nine-layer rhombohedral BaRuO3
functional: r²SCAN
V/N: 13.8 Å³/atom
experiment: volume 13.78 Å³/atom (diffraction)